{"compound": "monoclinic barium strontium indium oxide (BaSrIn₂O₅)", "space_group": "#9", "system": "uniaxially strained by +1% along [100]", "method": "GGA-PBE", "longest In bond length in the first coordination shell [Å]": 2.379, "mean transverse strain ε_trans [%]": -0.334}
{"compound": "trigonal indium gallium antimonide (InGaSb₂)", "space_group": "#156", "system": "uniaxially strained by -4.5% along [0001]", "method": "GGA-PBEsol", "unit cell dimension a [Å]": 4.501, "cell parameter along the c axis [Å]": 7.023, "volumetric mass density [g/cm^3]": 5.767, "⟨d_NN⟩ [Å]": 2.670, "minimum first-shell distance around Sb [Å]": 2.611, "longest Sb bond length in the first coordination shell [Å]": 2.767}
{"compound": "orthorhombic tungsten molybdenum nitride (WMoN₂)", "space_group": "#25", "system": "ε_biax = +1% in the (010) plane, all other strains zero", "method": "PBE+SOC", "density of states within about 0.2 eV of the Fermi energy [states/eV per atom]": 0.526, "average electron speed at the Fermi level [10⁵ m/s]": 5.304}
{"compound": "trigonal intermetallic Mg₃Cd₅", "space_group": "#156", "system": "uniaxially strained by -1.5% along [11̄00]", "method": "GGA-PBEsol", "remark": "doubtful", "elastic strain energy [meV/atom]": 0.327}
{"compound": "trigonal intermetallic Ni₂In₃", "space_group": "#164", "system": "8 GPa", "method": "GGA-PBE", "V/N [Å³ per atom]": 17.2, "lab value": "Ni2In3 (P-3m1) at ambient pressure: volume 17.65 Å³/atom (diffraction)"}
{"compound": "monoclinic magnesium cadmium zinc oxide (MgCd₂ZnO₄)", "space_group": "#8", "system": "uniaxially strained by -1.5% along [100]", "method": "GGA-PBEsol", "V/N [Å³ per atom]": 13.8}
{"compound": "rhombohedral intermetallic FePtPdNi", "space_group": "#160", "system": "-2% isotropic strain within the (101̄0) plane", "method": "EAM (force field)", "elastic strain energy [meV/atom]": 8.135, "mean biaxial stress (tension positive) [GPa]": -5.085}
{"compound": "monoclinic Hf₃S₄Se₂", "space_group": "#8", "system": "ε_biax = +1% in the (010) plane, all other strains zero", "method": "PBE+D3(BJ)", "directional harmonic mean hole mass ⟨1/m_h*⟩⁻¹ [m₀]": 0.299, "elastic strain energy [meV/atom]": 1.182, "mean biaxial stress (tension positive) [GPa]": 0.932}
{"compound": "monoclinic tantalum molybdenum nitride (TaMo₅N₆)", "space_group": "#12", "system": "under uniaxial strain of +2.4% in the [010] direction, other dimensions fixed", "method": "PET-MAD-S 1.6 (machine-learned potential)", "elastic strain energy [meV/atom]": 7.263, "σ (uniaxial, tension positive) [GPa]": 9.527}
{"compound": "monoclinic strontium calcium aluminum silicide (SrCaAl₄Si₄)", "space_group": "#10", "system": "-1% isotropic strain within the (001) plane", "method": "RPBE", "calculated VBM–CBM gap [eV]": 0.00}
{"compound": "pseudobrookite ferric titanate", "system": "-1.5% isotropic strain within the (100) plane", "method": "GGA-PBEsol", "max. atomic spin moment m_s [Bohr magnetons]": 3.775, "elastic strain energy [meV/atom]": 3.705, "mean biaxial stress (tension positive) [GPa]": -3.368}
{"compound": "tetragonal intermetallic RuAl₂", "space_group": "#139", "method": "PET-OMat-S (machine-learned potential)", "Hill-averaged shear modulus G_H [GPa]": 107.6, "Young's modulus E in the Hill approximation [GPa]": 265.9, "elastic modulus C11 [GPa]": 277.4, "elastic modulus C12 [GPa]": 117.2, "elastic modulus C13 [GPa]": 116.9, "elastic modulus C33 [GPa]": 250.3}
{"compound": "Sc3GaN4", "space_group": "P4/mmm", "method": "GGA-PBEsol", "V/N [Å³ per atom]": 10.8}
{"compound": "orthorhombic potassium lithium gold sulfide (KLiAu₂S₂)", "space_group": "#38", "system": "-0.8% isotropic strain within the (001) plane", "method": "r²SCAN+D3(BJ)-ATM", "V/N [Å³ per atom]": 23.8}
{"compound": "trigonal PbSiC₂", "space_group": "#156", "system": "-0.5% isotropic strain within the (101̄0) plane", "method": "PW91", "calculated minimum direct band gap [eV]": 0.760}
{"compound": "rhombohedral Si₅Ge₃Sn₂", "space_group": "#160", "method": "GGA-PBEsol", "density of states within about 0.2 eV of the Fermi energy [states/eV per atom]": 0.059}